TiS2 (P-3m1)
functional: PBE+D3(BJ)
cell length a: 3.357 Å
unit-cell parameter c: 5.517 Å
D_calc: 3.453 g/cm3
mean distance to the closest neighbouring atom: 2.409 Å
lab value: a = 3.405 Å (CdI2 type), density = 3.22 g/cm³ (hexagonal)

Sn2MgO3 (P3m1, trigonal)
functional: RPBE
remark: doubtful: the gap is so narrow that the bands may be inverted
harmonic average of the effective mass of holes over crystal directions: 1.736 m0

Ga2SeS (P3m1)
functional: PBE+D3(BJ)
electron effective mass m*: 0.17 m0

AlCuNi (F-43m, cubic)
functional: DFT-PBE
formation energy per atom: -0.08 eV/atom

NiSe (P42/mmc)
functional: PET-OMat-S (machine-learned potential)
elastic constant C44: 8.10 GPa
VRH Poisson's ratio: 0.404

α-MoB2 (P6/mmm, hexagonal), -3% biaxial strain in the (0001) plane, other dimensions held
functional: BLYP
remark: without LO-TO splitting
highest optical phonon frequency at Γ: 910 cm^-1

antiperovskite PtCr3N, spins alternating (111) planes
functional: DFT-PBE
net spin moment: 0.00 μB/atom

CuInOTe (Pmm2, orthorhombic), on the lattice of ScCuOTe
functional: WC
mean magnitude of the group velocity on the Fermi surface: 2.780 10⁵ m/s

Pb2ZrTiO6 (P4mm), -1% biaxial strain in the (100) plane
functional: DFT-PBEsol
unit-cell parameter c: 4.221 Å
D_calc: 8.073 g/cm3
mean distance to the closest neighbouring atom: 2.038 Å
shortest Zr–X distance (X in the first shell): 1.984 Å
maximum first-shell bond length around zirconium: 2.237 Å
out-of-plane strain ε⊥ for the (100) orientation: 0.694 %

Cu3PS4 (Pc, monoclinic)
functional: DFT-PBEsol
V/N: 17.5 Å^3/atom
lab value: Cu3PS4 (Pmn21): volume = 17.52 Å³/atom (diffraction)

YLuO3 (P-3m1), +1% biaxial strain in the (0001) plane
functional: DFT-PBEsol
out-of-plane strain ε⊥ for the (0001) orientation: -1.121 %

Al5In2 (I4/mmm, tetragonal)
functional: SevenNet-l3i5 (machine-learned potential)
formation energy per atom: 0.08 eV/atom

rock-salt KCl
functional: r²SCAN+rVV10
formation energy per atom: -2.27 eV/atom
lab value: formation enthalpy = -2.264 eV/atom (from solid metal and gaseous halogen)

ScInGa2O6 (R3), -1.5% biaxial strain in the (0001) plane
functional: DFT-PBE
electron effective mass m*: 0.30 m0

AlPN2, sheet, +0.8% biaxial strain in its plane
functional: DFT-PBE
electron affinity χ: 4.45 eV

Ti2PbSrO6 (P4mm, tetragonal)
functional: DFT-PBE
elastic constant C13: 68.51 GPa
elastic constant C33: 43.02 GPa
elastic constant C44: 49.13 GPa
VRH Poisson's ratio: 0.254
longitudinal sound velocity vl (polycrystalline): 4.556 km s⁻¹
transverse acoustic velocity vT in polycrystalline form: 2.617 km s⁻¹

Ni2NbSc (Pm, monoclinic), +2.4% uniaxial strain along [100], other dimensions held
functional: DFT-PBE
N(E) within ~0.2 eV of EF: 0.787 states/eV per atom
mean magnitude of the group velocity on the Fermi surface: 1.965 10⁵ m/s

Al2NiCo (Cmmm, orthorhombic), -0.5% biaxial strain in the (001) plane
functional: DFT-PBEsol
maximum first-shell bond length around aluminum: 2.890 Å
out-of-plane strain ε⊥ for the (001) orientation: 0.600 %

corundum-type In2O3, +1% biaxial strain in the (0001) plane
functional: DFT-PBE
calculated Eg^dir: 0.968 eV
lab value: unstrained In2O3 (cubic bixbyite, Ia-3): optical gap = 3.75 eV

Ge6SSe2Te3 (C2/m, monoclinic), at 1.5 GPa
functional: DFT-PBE
calculated band gap: 0.21 eV

NiPtCoFe (Pmmm, orthorhombic)
functional: PW91
net spin moment: 1.40 μB/atom
lab value: NiPtCoFe (alloy, Fm-3m): saturation moment per atom = 1.452 μB (50 K, isothermal magnetization)

MnCe2N2Cl2 (I4/mmm, tetragonal), +1% uniaxial strain along [001]
functional: DFT-PBEsol
cell length a: 3.727 Å
unit-cell parameter c: 16.28 Å
D_calc: 6.377 g/cm3
mean distance to the closest neighbouring atom: 2.369 Å
shortest N–X distance (X in the first shell): 1.863 Å
maximum first-shell bond length around nitrogen: 1.863 Å

ReVS4, freestanding sheet, +1% biaxial strain in its plane
functional: GLLB-SC
electron effective mass m*: 0.50 m0

AlYLa2O6 (Amm2, orthorhombic)
functional: revPBE
formation energy per atom: -3.22 eV/atom

ordered GeSe0.75Te0.25 (Pm, monoclinic), -2% biaxial strain in the (001) plane
functional: r²SCAN+rVV10
V/N: 24.1 Å^3/atom

rokühnite (H4FeO2Cl2)
functional: DFT-r2SCAN
maximum spin magnetic moment on a single atom: 3.663 μB

In2Ni3Au (P-6m2, hexagonal)
functional: DFT-PBE
remark: doubtful
N(E) within ~0.2 eV of EF: 0.571 states/eV per atom

Ba4La2Fe7O15 (Cmmm)
functional: PBE+U
maximum spin magnetic moment on a single atom: 4.090 μB

CuLi2Cl3 (P-3m1, trigonal), at 9 GPa
functional: DFT-PBEsol
calculated band gap: 3.08 eV

In2Ga3P2As3 (Imm2), at 4 GPa
functional: DFT-PBEsol
cell length a: 3.971 Å
lattice constant b: 3.993 Å
unit-cell parameter c: 28.38 Å
D_calc: 5.355 g/cm3
mean distance to the closest neighbouring atom: 2.405 Å
shortest Ga–X distance (X in the first shell): 2.353 Å

Ga3PAs2 (Imm2, orthorhombic), on the lattice of In3PAs2
functional: GFN1-xTB (tight binding)
remark: without LO-TO splitting
highest optical phonon frequency at Γ: 236 cm^-1

AlCuAg (P3m1, trigonal)
functional: PET-OMat-S (machine-learned potential)
elastic constant C44: 32.94 GPa
VRH Poisson's ratio: 0.364
longitudinal sound velocity vl (polycrystalline): 4.551 km s⁻¹
transverse acoustic velocity vT in polycrystalline form: 2.104 km s⁻¹
Debye characteristic temperature from elastic data: 285.3 K